First-principles data

DFT (r2SCAN) run on Cs₂TlF₅ (space group C2/m) finished: volume = 20.9 Å³ per atom
DFT-PBE run on Ba₅Sb₃H (space group P6₃/mcm) finished: volume = 37.5 Å³ per atom
DFT (r2SCAN) run on Cu₉O₈ (space group Pmmm) finished: volume = 10.9 Å³ per atom
DFT (r2SCAN) run on SrZn₂ (space group P4₂/mmc), nonmagnetic calculation finished: volume = 25.2 Å³ per atom [measured: SrZn2 (Imma): volume 24.28 Å³/atom (diffraction)]
r2SCAN+D4 run on RhSCl (space group P3̄m1) finished: volume = 18.8 Å³ per atom
hybrid DFT (HSE06) run on NaBaPtH3 (space group P63/mmc) finished: volume = 16.3 Å³ per atom
DFT-PBE run on GdAlO₃ (space group Imma) finished: volume = 10.6 Å³ per atom [measured: GdAlO3 (Pnma): volume 10.38 Å³/atom (295 K, diffraction)]
DFT-PBE run on PdCl2 (space group Pnnm) finished: volume = 32.2 Å³ per atom
DFT (r2SCAN) run on BaSrBi (space group I4/mmm) finished: volume = 42.9 Å³ per atom
DFT (r2SCAN) run on AgMnCrO₄ (space group Imma) finished: volume = 11.2 Å³ per atom
DFT (r2SCAN) run on WMoC2 (space group P-6m2) finished: volume = 10.4 Å³ per atom
DFT (r2SCAN) run on YBeB₂ (space group Pbam) finished: volume = 12.9 Å³ per atom